crystal, symmetry, system, theory, remark, result, expt.
C54 TiGe2(001) slab, "Fddd, #70", d_slab = 10.9 Å, PBEsol, -, N(E) within ~0.2 eV of E_F 0.714 states/eV per atom, -
NiCoO3, "R-3, #148", "neutral Li in an interstitial position, cell size N_atoms = 40", PBEsol, -, maximum host-atom displacement 0.157 Å, -
ordered Sb2Se0.25S0.25Te2.5, "P-1, #2", -, PBE+D3(BJ), -, energy relative to the composition-weighted average of Sb4SeTe5 and Sb4STe5 in their C2/m forms 0.623 meV/atom, -
Au2P3, "C2/m, #12", "neutral N in an interstitial position, cell size N_atoms = 30", PBEsol, -, maximum host-atom displacement 0.465 Å, -
TaMoS2Se2, "P-6m2, #187", "neutral Ta-on-Mo antisite, cell size N_atoms = 24", PBE, doubtful, N(E) within ~0.4 eV of E_F 0.510 states/eV per atom, -
2H-Au(0001) slab, -, d_slab = 9.6 Å, PBEsol, doubtful, N(E) within ~0.2 eV of E_F 0.298 states/eV per atom, -
orthorhombic BaBr2, "Pnma, #62", "neutral interstitial Ba, cell size N_atoms = 24", PBEsol, -, calculated largest gap near E_F 3.854 eV; calculated E_LUMO − E_HOMO 0.071 eV, -
rock-salt KCl(001) slab, "Fm-3m, #225", d_slab = 15.6 Å, PBEsol, -, E_vac − E_VBM 6.25 eV, KCl (Fm-3m): ionisation energy 8.6 eV (slow-electron absorption)
Pb4Si4C5Ge3, Pm, -, r2SCAN, -, mean interatomic distance between lead and its 2 nearest neighbouring atoms 2.305 Å, -
GeBiSbSe4, "R3m, #160", "nanosheet, 2 monolayers", LDA, -, cleaving energy 0.40 J m-2, -
HfMoN2, P-6m2, "(11-20) surface, 7.3 Å film", PBE, -, N(E) within ~0.2 eV of E_F 0.546 states/eV per atom, -
tetragonal BaO2(001) slab, "I4/mmm, #139", d_slab = 10.4 Å, MS2, -, E_vac − E_CBM 1.77 eV, -
Al3PAs2, "P3m1, #156", "neutral P-site vacancy, 24-atom simulation cell, with respect to the elemental phases", r2SCAN, doubtful: it includes the strain energy of another functional's geometry, E_f 4.64 eV, -
ordered WSe1.5Te0.5, "P3m1, #156", "Cl at the Se position (site 2 of 3), 16.7% Cl-doped", r2SCAN, -, calculated largest gap near E_F 0.361 eV; calculated E_LUMO − E_HOMO 0.000 eV, -
ZnFe2LiAs2(110) slab, "Pmma, #51", d_slab = 5.8 Å, MACE-MPA-0 (machine-learned potential), -, E_surf 0.98 J m-2, -
CuSnO2, P4/nmm, -, PBE, -, N(E) within ~0.2 eV of E_F 0.302 states/eV per atom, -
Hf4Co7Ge6, Im-3m, -, PBEsol, -, N(E) within ~0.4 eV of E_F 0.452 states/eV per atom, -
delta-GaSe, -, "nanosheet, 2 monolayers", LDA, -, electron effective mass 0.13 mₑ, -
γ-InSe, "R3m, #160", "nanosheet, 2 monolayers", PBE+D3(BJ), -, E_vac − E_VBM 5.63 eV, -
MgGeN2(11-20) slab, "R3m, #160", d_slab = 9.6 Å, HSE06@PBE, -, calculated band gap 1.93 eV, "MgGeN2 (Pna21): band gap 4.28 eV (film, optical transmittance)"
Ga2NAs, R3m, "(11-20) surface, 7.1 Å film", PBEsol, -, E_vac − E_VBM 4.92 eV, -
Zn3LiNaTe4, "P-43m, #215", -, PBEsol, -, E_f -0.48 eV/atom, -
Pt4O4SeS3, "P3m1, #156", "nanosheet, 1 monolayer", r2SCAN+rVV10, doubtful, E_vac − E_VBM 5.64 eV, -
beta-Si3N4, P63/m, "neutral N vacancy (site 1 of 2), 28-atom cell", PW91, doubtful, total magnetization of the cell 1 μB, -
ordered In0.6Al0.4As0.4Sb0.6, "R3m, #160", -, PET-MAD-S 1.6 (machine-learned potential), -, frequency of the lowest Γ-point optical mode (negative values denote imaginary frequencies) 28.33 cm⁻¹, -
RuCo2Hf3B3, "Amm2, #38", -, LDA, -, E_f -0.80 eV/atom, -
BAlP2, "R3m, #160", -, PBEsol, -, mean atomic volume 15.9 Å^3/atom, -
ordered In0.4Ga0.2Al0.4P(11-20) slab, "R3m, #160", d_slab = 4.0 Å, PBEsol, -, E_vac − E_VBM 5.73 eV, -
Ta2PdS3Se3, "Cm, #8", -, LDA, -, N(E) within ~0.2 eV of E_F 0.148 states/eV per atom, -
TiCdBr6, -, nanosheet, PBE, -, calculated band gap 1.47 eV, -
4H-Ag, -, -, PBE+D4, -, N(E) within ~0.2 eV of E_F 0.269 states/eV per atom; ⟨v_F⟩ 13.78 10⁵ m/s, -
BaSr3F4I4, -, sheet, PBEsol, doubtful, E_vac − E_CBM 2.44 eV, -